First-principles data

Crystal  Space group  Case  measured  Theory  Remark  Result
BaSrPt2O6  P-6m2, hexagonal  -  -  PBEsol  -  atomic volume 14.5 A^3/atom
SrTiSi2  Pmc2_1, orthorhombic  -  -  PET-OMAD-S (machine-learned potential)  -  atomic volume 21.5 A^3/atom
AuBe  R-3m, rhombohedral  -  AuBe (P213): volume = 12.71 Å³/atom (diffraction)  LDA  -  atomic volume 12.8 A^3/atom
Sn2SSe  R-3m  -  -  PBE  doubtful: the gap is so narrow that the bands may be crossed or inverted  calculated direct band gap 0.028 eV
YGa3  Pm-3m, cubic  -  -  r2SCAN  -  atomic volume 19.2 A^3/atom
wurtzite LaN  P63mc  -  -  MACE-MPA-0 (machine-learned potential)  doubtful: it relaxed to a cell whose proportions differ from the given one's by over 8%  minimum optical phonon frequency ω_min at the Γ point (imaginary modes negative) 99.86 cm⁻¹
NiCu2  Fm-3m, cubic  -  -  revPBE  -  atomic volume 14.2 A^3/atom
HfTi3O8  Immm, orthorhombic  +1.5% (001) biaxial strain  -  PBEsol  doubtful  conduction-band effective mass 1.02 m_e
In5P3As2  R3m, rhombohedral  +2.4% (0001) biaxial strain, out-of-plane dimension fixed  -  PBEsol  -  mean NN distance 2.597 angstrom; minimum first-shell distance around P 2.571 angstrom; longest P bond length in the first coordination shell 2.616 angstrom
Pb2BiNbO6  Amm2, orthorhombic  -3% (010) biaxial strain  -  r2SCAN  -  conduction-band effective mass 0.64 m_e
LaY  P-6m2  -  -  PBE  -  atomic volume 35.2 A^3/atom
SrZrPd2Bi2  R3m, rhombohedral  -  -  PBEsol  -  lattice constant a 4.645 angstrom; c-axis length 23.91 angstrom; calculated density 9.029 g/cm^3; mean NN distance 2.759 angstrom; minimum first-shell distance around Pd 2.604 angstrom; longest Pd bond length in the first coordination shell 3.130 angstrom
B3 magnesium oxide  -  -  MgO (Fm-3m): Young's modulus = 294.7 GPa (ceramic, 298 K, density 3.506 g/cm3); MgO (periclase, Fm-3m): shear modulus = 131 GPa (298 K, VRH aggregate from single-crystal moduli)  PBE  -  VRH shear modulus G 47.20 GPa; VRH-averaged elastic modulus E 124.6 GPa; stiffness matrix element C11 143.3 GPa; stiffness matrix element C12 101.3 GPa; stiffness matrix element C44 80.49 GPa
Si2CGe  P3m1  at 16 GPa  -  GFN1-xTB (tight binding)  -  calculated electronic band gap 0.00 eV
Sr3HfTi2O9  P4/mmm, tetragonal  -  -  MACE-MPA-0+D3(BJ) (machine-learned potential)  -  atomic volume 12.7 A^3/atom
MgZn3O4  P3m1, trigonal  +1% (0001) biaxial strain  MgZn3O4 (alloy, P63mc): band gap = 3.83 eV (film, optical absorption)  GW (G0W0 from PBEsol)  -  calculated direct band gap 2.526 eV
HgZnSeTe  R3m  -  -  SevenNet-0 (machine-learned potential)  -  bulk modulus K 43 GPa
HfV3O8  Cm, monoclinic  -  -  revPBE  -  magnetic moment per atom 0.25 μB/atom
wurtzite indium arsenide  -  -  a = 4.274 Å (wurtzite); InAs (sphalerite, F-43m): density = 5.66 g/cm³  PBE  -  calculated density 5.316 g/cm^3; mean NN distance 2.678 angstrom; lattice constant a 4.368 angstrom; c-axis length 7.175 angstrom; mean bond length between the As site and its 4 nearest neighbours 2.680 angstrom
GeSi2N4  Pm, monoclinic  -2% uniaxial strain parallel to [010]  -  GFN1-xTB (tight binding)  -  atomic volume 11.7 A^3/atom
NaVSe2  R-3m, rhombohedral  -  a = 3.735 Å, density = 4.63 g/cm³ (type II, NaCrS2 type, 300 K, X-ray density, X-ray diffraction)  PBEsol  -  lattice constant a 3.711 angstrom; c-axis length 20.43 angstrom; calculated density 4.741 g/cm^3; mean NN distance 2.651 angstrom
Al6Te3Se2S  -  2D sheet  -  PBE+D3(BJ)  doubtful  electron affinity χ 3.39 eV
ScBi2AlO6  R3, rhombohedral  -  -  PBEsol  doubtful: it includes the strain energy of another functional's geometry  formation energy per atom -2.27 eV/atom
Bi3SbSe2Te4  -  2D sheet, biaxial strain ε∥ = +0.75%  -  PBEsol  -  ΔE vs. the undeformed cell 0.689 meV atom⁻¹; mean in-plane stress (σxx + σyy)/2 (negative in compression) 0.553 N/m